crystal  space group  case  theory  remark  result  experimental value
Y5InN6  P2/m, monoclinic  (010) biaxial strain, ε = +0.8%  GW (G0W0 from r²SCAN)  -  theoretical E_g 1.3 eV  -
MgCdZnSe3  P63mc, hexagonal  -  r²SCAN  -  lowest q = 0 optical phonon frequency ν_opt (minus sign if imaginary) 23.09 cm⁻¹; isotropic average of the lattice thermal conductivity tensor at 300 K 5.929 W/m-K; lattice thermal conductivity perpendicular to the c axis at 300 K 6.751 W/m-K; lattice thermal conductivity κ_L along c at 300 K 4.285 W/m-K; average lattice thermal conductivity of the isotopically pure crystal at 300 K 6.146 W/m-K  -
HfTiCSi  Pmn21  -  PBEsol  -  density of electronic states g(E) within roughly 0.2 eV on either side of the Fermi level 0.349 states/eV per atom  -
Cu3Al  I4/mmm, tetragonal  same cell size and shape as Co3Al  r²SCAN  without LO-TO splitting  highest-frequency Γ mode without LO–TO splitting 339 cm⁻¹  -
1T-tantalum ditelluride  P-3m1, trigonal  -  LDA  -  V/N 25 Å³ per atom  TaTe2 (C2/m): volume = 26.32 Å³/atom (diffraction)
Si4GeC3  P-43m, cubic  -  PET-OMAD-S (machine-learned potential)  -  V/N 13 Å³ per atom  -
CoMoN2  P63mc, hexagonal  -  r²SCAN  -  enthalpy of formation -0.3 eV per atom  -
MgIn2O4 (magnesium indium oxide)  R3m, rhombohedral  -  PET-OMat-S (machine-learned potential)  -  V/N 13 Å³ per atom  -
MgZn5S2Se4  Cm, monoclinic  uniaxially strained by -1% along [001]  r²SCAN  -  lattice constant a 20.66 Å; lattice parameter b 3.982 Å; c lattice constant 6.450 Å; ρ 4.577 g/cm3; average nearest-neighbor distance 2.397 Å; shortest Se nearest-neighbour distance 2.436 Å  -
FeSi2  Fm-3m  +1% biaxial strain in the (111) plane  LDA  -  density of electronic states g(E) within roughly 0.2 eV on either side of the Fermi level 0.836 states/eV per atom; mean carrier speed at the Fermi energy 4.155 10⁵ m/s; strain energy per atom 1.721 meV atom⁻¹; mean in-plane stress σ_∥ (positive = tensile) 2.207 GPa  -
TaVIr2O8  Immm, orthorhombic  (001) biaxial strain, ε = +0.5%  AM05  -  density of electronic states g(E) within roughly 0.4 eV on either side of the Fermi level 0.419 states/eV per atom; spin polarization near the Fermi level 30.84 %; largest single-site spin moment (m_max) 1.054 Bohr magnetons  -
Cd5Se3Te2  R3m  +1.5% uniaxial strain along [0001], other dimensions held  HSE06  -  theoretical E_g 0.9 eV  CdSe0.6Te0.4 (hexagonal, P63mc): band gap = 1.55 eV (film, optical absorption)
MoPt2Ni2  C2/m, monoclinic  -  PBEsol+DMFT  -  maximum PM-phase persistent d-shell moment 0.117 Bohr magnetons; max. instantaneous d moment 1.797 Bohr magnetons; quasiparticle mass enhancement 1.303  -
W2Nb2CN  P3m1  -  HSE06  -  enthalpy of formation -0.3 eV per atom  -
ZnV2O6 (zinc metavanadate)  Amm2, orthorhombic  (001) biaxial strain, ε = +1%  r²SCAN  -  lowest q = 0 optical phonon frequency ν_opt (minus sign if imaginary) 46.90 cm⁻¹; direction-averaged optical dielectric constant 3.784; directionally averaged long-wavelength refractive index 1.945  -
Ca2ScNbO6  Fm-3m  -  BEEF-vdW  -  enthalpy of formation -3.1 eV per atom  -
Pb2Sb2O7 (lead antimonate)  C2/m, monoclinic  -  PBEsol  -  Debye temperature Θ_D from the average sound velocity 163.5 K  -
monoclinic Cu2SiS3  Cc, monoclinic  +5.4% shear deformation between [010] and [100]  PBEsol  -  theoretical E_g 1.2 eV  unstrained Cu2SiS3 (Cc): band gap = 2.56 eV (powder)
YInSe2S  Cc, monoclinic  -  r²SCAN  -  direction-averaged optical dielectric constant 7.707; directionally averaged long-wavelength refractive index 2.776  -
BaSnF6  R-3m  +1% uniaxial strain along [11-20]  PBEsol+D3  -  V/N 15 Å³ per atom  -
Pb2ZrTiO6 (PZT 50/50)  Cm, monoclinic  (010) biaxial strain, ε = -1.5%  HSE06  -  first-shell Ti bond distance (max.) 1.926 Å; perpendicular strain ε_⊥ along the (010) normal 0.989 %  -
BaMg2S3  Immm, orthorhombic  -  r²SCAN  -  V/N 23 Å³ per atom  -
CrCo2  C2/m, monoclinic  same cell size and shape as CrRh2  MACE-MPA-0 (machine-learned potential)  -  Γ-point frequency of the computational cell's topmost phonon branch 139.7 cm⁻¹  -
Tl3TeBr  C2/m, monoclinic  (100) in-plane biaxial strain of +3%, no out-of-plane cell relaxation  SevenNet-l3i5 (machine-learned potential)  without LO-TO splitting  highest-frequency Γ mode without LO–TO splitting 84 cm⁻¹  -